Zn<sub>4</sub>KAs<sub>3</sub> (space group #166) / hybrid DFT (HSE06) / theoretical energy band gap: 0.7 eV
Co<sub>2</sub>CdO<sub>4</sub> (space group #227) / r2SCAN+U / bulk modulus B: 209 GPa
Na6HS2F (space group Fm-3m) / r2SCAN+rVV10 / volume per atom: 17 Å³/atom
Ga<sub>3</sub>Re (space group #65) / DFT (PBE) / majority-minus-minority spin polarisation of the current: 0.0 %
Al<sub>2</sub>NaGe<sub>2</sub> (space group #164) / linear response in PBEsol / electron-phonon coupling constant λ: 0.56
NbBaO<sub>2</sub>N (space group #99) / DFT (PBEsol) / volume per atom: 14 Å³/atom
rocksalt GeTe / optB86b-vdW / ρ<sub>calc</sub>: 6.25 g/cm^3 / decomposition energy ΔE<sub>d</sub> (compound minus competing phases): 14 meV atom⁻¹ [measured: density = 6.16 g/cm³ (cubic, 298 K)]
Cd2SbI (space group I-42d) / r2SCAN+rVV10 / electron density-of-states effective mass: 0.11 mₑ / effective electron mass m<sub>n</sub>* in the direction of lowest mass: 0.12 mₑ / largest principal value of the conduction-band effective mass tensor: 0.12 mₑ / vertical energy gap from the conduction band edge to the next band up: 1.62 eV / m*<sub>DOS</sub>,h: 2.75 mₑ / hole effective mass in the lightest direction: 0.75 mₑ
Ir<sub>3</sub>Zr<sub>5</sub>P (space group #193) / DFT (r2SCAN) / heat of formation: -0.9 eV per atom
PtRhMg<sub>2</sub> (space group #225) / DFT (r2SCAN) / intrinsic resistivity at 300 K: 4 micro-ohm cm
PrOs2Si2 (space group I4/mmm) / PBEsol, at 300 K with vibrations / finite-temperature volume V at 300 K (DFT-PBEsol, vibrations included): 17.33 Å³/atom [measured: volume = 17.20 Å³/atom (diffraction)]
Y<sub>2</sub>POF (space group #164) / r2SCAN+rVV10 / heat of formation: -3.2 eV per atom
MnLiS<sub>2</sub> (space group #59) / DFT (r2SCAN) / volume per atom: 16 Å³/atom
LiI<sub>3</sub> (space group #190) / r2SCAN+D4 / lowest zone-center optical phonon frequency: -22 cm^-1 / highest Γ-point phonon frequency without LO–TO splitting: 224 cm^-1
InNaO<sub>2</sub> (space group #166) / DFT (r2SCAN) / CBM effective mass: 0.31 mₑ
monoclinic Cu<sub>2</sub>GeS<sub>3</sub> (space group #9) / a calculation of effective masses (r2SCAN on HSE06's structure, without spin-orbit coupling) / average hole effective mass: 0.79 mₑ / electron density-of-states effective mass: 0.16 mₑ / effective electron mass m<sub>n</sub>* in the direction of lowest mass: 0.14 mₑ / largest principal value of the conduction-band effective mass tensor: 0.21 mₑ / vertical energy gap from the conduction band edge to the next band up: 0.78 eV / m*<sub>DOS</sub>,h: 1.72 mₑ